Calculated properties

At the r2SCAN+rVV10 level, Pt-site Au (site 1 of 5) in VPt14Zn in P4/mmm, No. 123 (1 in 28) shows an energy of substitution of 0.00 eV.
According to HISS, BiAsS3 in Pnma, No. 62 has a calculated minimum direct energy gap of 1.902 eV.
At the SCAN level, the (100) surface of BeCdSe2 in Pna21 (16.8 Å film) (remark: doubtful: it includes the strain energy of another functional's geometry) shows a specific surface energy of 0.39 J/m².
At the GGA-PBEsol level, Ge-site Si in Ca3PdGa3Ge2 in P31m, No. 157 (1 in 6) shows an energy of substitution of 0.32 eV.
According to HSE, Fe7PdB4 in Imma, No. 74 (middle pair) (remark: doubtful: it includes the strain energy of another functional's geometry) has an energy of the pair relative to the two isolated defects of -0.144 eV.
According to HSE06+D3, a sheet of HfS2Cl2 in C2/m (1 layer) has a calculated minimum direct energy gap of 2.895 eV.
At the r²SCAN level, the (110) facet of ScInMnSe3 in Cmcm, No. 63 (7.4 Å film) (remark: not the ground state; doubtful: it includes the strain energy of another functional's geometry) shows a specific surface energy of 0.41 J/m².
According to HSE06+D3(BJ), Fe-site Mn in NbFeSe2 in P2_1/c, No. 14 (1 in 8) has a net spin magnetic moment per cell of 15.35 μB and a highest spin magnetic moment among all atomic sites of 3.669 μB.
At the r²SCAN level, a neutral vacant S site (site 7 of 8) in ordered Hg0.375Zn0.625S in Pm, No. 6 (32-atom cell) shows a mean outward relaxation of the nearest neighbours around the defect of -0.097 Å and a largest displacement of a host atom of 1.662 Å.
According to HSE, Ti-site Mn in Ni3Sn-type Ti3In (1 in 18) (remark: doubtful: it includes the strain energy of another functional's geometry) has an energy of substitution of -1.26 eV.
In the lab, SrHfO3 (Pnma) shows a band gap of 6.1 eV (film, spectroscopic ellipsometry). According to rev-vdW-DF2, Sr-site Y in orthorhombic perovskite SrHfO3 in Pnma, No. 62 (1 in 8) has a calculated largest energy gap near the Fermi level of 4.361 eV and a calculated ε(lowest unoccupied) − ε(highest occupied) of 0.000 eV.
According to HSE, the (100) facet of Ti2Ag in I4/mmm, No. 139 (4.4 Å film) has an electronic density of states near the Fermi level (within about 0.2 eV) of 0.657 states/eV per atom.